With HSE06, we obtain for tetragonal Ag₄Sn (space group I4/m) an average DOS within approximately ±0.4 eV of the Fermi level of 0.229 states/eV per atom.
With LDA, we obtain for ScNbMoGa (space group P4mm) an average DOS within approximately ±0.2 eV of the Fermi level of 0.687 states/eV per atom and a mean Fermi velocity ⟨vF⟩ of 3.092 10⁵ m/s.
Calculations on tetragonal Zn₃TeN₄ (space group I4̄2m) with LDA yield an average electron effective mass of 0.08 mₑ.
Calculations on orthorhombic Ba₂Mg₂SeS₃ (space group Pmm2) (under uniaxial strain of -1% in the [001] direction) with HSE06 yield a calculated band gap Eg of 3.11 eV.
With r²SCAN, we obtain for 6H-SiC (space group P63mc) (+2% biaxial strain in the (11-20) plane) a unit-cell parameter a of 3.121 Å, a c-axis lattice parameter of 15.41 Å, a ρ_calc of 3.114 g/cm³, a nearest-neighbor distance averaged over all atoms of 1.897 Å, a min. Si–1NN distance of 1.897 Å and a longest center-to-vertex distance in the Si coordination polyhedron of 1.927 Å. Experimentally, unstrained SiC (6H, P63mc) has a = 3.08, c = 15.1 Å (300 K) and a density of 3.21 g/cm³ (calculated from cell, X-ray).
Calculations on IrN2 (space group P21/c) (-2.4% uniaxial strain along [010]) with r²SCAN yield a strain energy of 14.62 meV per atom and a uniaxial normal stress (compression negative) of -21.86 GPa.
Calculations on B1 PbSe (biaxially strained by +0.5% in the (110) plane) with rVV10 yield a calculated band gap Eg of 0.34 eV. Experimentally, unstrained PbSe (halite, Fm-3m) has a band gap of 0.27 eV.
With HSE06, we obtain for CdCoNiPb (space group F-43m) a calculated band gap Eg of 0.00 eV.
With PET-OMat-S (machine-learned potential), we obtain for monoclinic MgZn₃S₂Te₂ (space group C2) (+1.6% [100] uniaxial strain, lateral dimensions fixed) (remark: without LO-TO splitting) a highest-frequency Γ mode without LO–TO splitting of 326 1/cm.
With SevenNet-l3i5 (machine-learned potential), we obtain for orthorhombic LaYFe₂Ge₂Si₄ (space group Amm2) a heat of formation of -0.58 eV per atom.
Calculations on cubic WPtCuZn (space group F4̄3m) with GAM yield a V/N of 14.6 Å3/atom.
With r²SCAN, we obtain for In5AlGa2N8 (space group Cm) an average distance between Al and its 4 nearest neighbours of 1.940 Å and an average distance between Ga and its 4 nearest neighbours of 1.983 Å.
With HSE06, we obtain for tetragonal BVO₄ (space group I4̄) a unit-cell parameter a of 4.932 Å, a c-axis lattice parameter of 7.211 Å, a ρ_calc of 2.381 g/cm³ and a nearest-neighbor distance averaged over all atoms of 1.495 Å.
With PET-OMat-S (machine-learned potential), we obtain for orthorhombic InAlB₂P₄ (space group Pmm2) (remark: without LO-TO splitting) a highest-frequency Γ mode without LO–TO splitting of 639 1/cm.
With PBEsol, we obtain for tetragonal MgZnSi₂P₄ (space group I4̄) a lowest optical-branch frequency at the BZ center (negative for an imaginary mode) of 100.5 1/cm.
Calculations on trigonal Ti₂WC₂Si (space group P3m1) with PBEsol yield a V/N of 11.7 Å3/atom.
Calculations on trigonal HfPt₄Se₉Te (space group P3m1) (biaxially strained by +0.8% in the (0001) plane) with HSE06+D3(BJ) yield a V/N of 20.6 Å3/atom.
Calculations on monoclinic MgBe₂ZnSeS₃ (space group Cm) with HSE06 (remark: doubtful: it includes the strain energy of another functional's geometry) yield a MgBe₂ZnSe₄–MgBe₂ZnS₄ mixing energy (P4̄2m endmembers as reference) of 8.444 meV per atom.
Calculations on ZrIr2Pd (space group P4/mmm) (on the lattice of ZrIr2Ni) with PET-OMat-S (machine-learned potential) yield a lowest optical-branch frequency at the BZ center (negative for an imaginary mode) of 137.2 1/cm.
With EAM (force field), we obtain for MoSi2-type Au₂Al (space group I4/mmm) (biaxially strained by +3% in the (110) plane) a V/N of 17.9 Å3/atom.
With PET-OMat-S (machine-learned potential), we obtain for hexagonal NiCo₂SiGe (space group P6̄m2) (under 6 GPa pressure) a V/N of 12.0 Å3/atom.
Calculations on cubic PtRhAl₂ (space group Fm3̄m) with HSE06 (remark: doubtful: it includes the strain energy of another functional's geometry) yield a heat of formation of -1.19 eV per atom.
Calculations on trigonal Co₅Pd (space group P3̄m1) (under 10 GPa pressure) with PBEsol+SOC yield an average DOS within approximately ±0.2 eV of the Fermi level of 1.096 states/eV per atom, a maximum local spin moment of 1.709 Bohr magnetons and a magnitude of the largest atomic orbital magnetic moment of 0.082 Bohr magnetons.
With MACE-MPA-0 (machine-learned potential), we obtain for cubic LiScAgAl (space group F4̄3m) a vL (polycrystal) of 5.195 km/s, a transverse wave speed cT in a polycrystalline solid of 2.925 km/s and a Debye characteristic temperature from elastic data of 375.4 K.
With r²SCAN, we obtain for ε-Cu3Sn (space group Pmmn) a V/N of 14.0 Å3/atom. Experiment gives it a volume of 14.05 Å³/atom (diffraction).
Calculations on monoclinic MgB₂SeS₃ (space group Cm) ((100) plane strained biaxially by +2.25%, remaining dimensions unchanged) with PBEsol yield a strain energy of 6.462 meV per atom and a ⟨σ∥⟩ (tension positive) of 2.530 GPa.
Calculations on orthorhombic Sc₉Hf₂Zr (space group Immm) (under uniaxial strain of -2.25% in the [010] direction) with PBEsol yield an average DOS within approximately ±0.4 eV of the Fermi level of 1.466 states/eV per atom, a strain energy of 1.494 meV per atom and a uniaxial normal stress (compression negative) of -1.238 GPa.
Calculations on rhombohedral AlBAs₂ (space group R3m) (biaxially strained by -1% in the (0001) plane) with TPSS yield a strain energy of 2.204 meV per atom and a ⟨σ∥⟩ (tension positive) of -1.910 GPa.
Calculations on CaSO4 (space group Pmn21) with HSE06 yield a calculated smallest direct gap of 8.368 eV.
With PET-OMAD-S (machine-learned potential), we obtain for hexagonal Ca₂Cu₂BiAs (space group P6̄m2) a heat of formation of -0.61 eV per atom.
Calculations on monoclinic InGaSTe₂ (space group Cc) with LDA (remark: doubtful: it includes the strain energy of another functional's geometry) yield a Ga₂STe₂–In₂STe₂ mixing energy (Cc endmembers as reference) of 2.385 meV per atom.
Calculations on trigonal Mo₆N (space group P3̄1m) with HSE06 yield a V/N of 14.1 Å3/atom.